Experiment gives Rh3Ti (Pm-3m) a volume of 13.96 Å³/atom (diffraction). With r²SCAN0, we obtain for L12 Rh<sub>3</sub>Ti a volume per atom of 13.6 Å^3/atom. Measurements on ScGdS3 (Pnma) find a band gap of 2.1 eV (optical band gap). With HSE06 hybrid DFT, we obtain for ScGdS<sub>3</sub> (space group Pnma, #62) (single point on the r2SCAN geometry) a calculated band gap E<sub>g</sub> of 2.82 eV. With BLYP, we obtain for monoclinic MoO<sub>2</sub> a m<sub>spin</sub>(Mo) of 0.00 μ_B. Calculations on CuSiO<sub>3</sub>·H<sub>2</sub>O dioptase with r²SCAN+D3 (remark: in its own antiferromagnetic order) yield a net spin moment of 0.00 μ_B/atom. Calculations on rhombohedral perovskite AlPrO<sub>3</sub> with optB88-vdW (remark: 4f levels left out) yield a calculated band gap E<sub>g</sub> of 4.13 eV. With revPBE, we obtain for rock-salt EuTe (space group Fm-3m) a net spin moment of 3.50 μ_B/atom. Calculations on Cr<sub>2</sub>GeC MAX phase with HSE06 hybrid DFT yield an elastic stiffness coefficient c<sub>33</sub> of 260 GPa, an elastic stiffness coefficient c<sub>44</sub> of 104 GPa and an elastic stiffness coefficient c<sub>66</sub> of 91.5 GPa. With r2SCAN meta-GGA, we obtain for orthorhombic BeSiN2 (space group Pna21) a calculated min. direct gap of 5.96 eV. With r²SCAN, corrected for spin-orbit coupling, we obtain for V<sub>2</sub>Ba<sub>2</sub>Te<sub>2</sub>O<sub>11</sub> (space group P2<sub>1</sub>/m, #11) a formation energy from the elements of -2.34 eV/atom. Calculations on scheelite GdLiF<sub>4</sub> with BEEF-vdW yield a volume per atom of 13.1 Å^3/atom. When Mo5Si3 (I4/mcm) is measured, the formation enthalpy is -0.407 eV per atom (at 298 K, by combustion calorimetry). Calculations on tetragonal Mo<sub>5</sub>Si<sub>3</sub> with PET-MAD (a learned potential that was trained on r²SCAN), at its own relaxed structure and not DFT's yield a formation energy from the elements of -0.40 eV/atom. In experiments on SnSe (Pnma), the formation enthalpy is -88.7 kJ/mol (298.15 K). With rev-vdW-DF2, we obtain for α-SnSe (space group Pnma, #62) a formation energy from the elements of -0.47 eV/atom.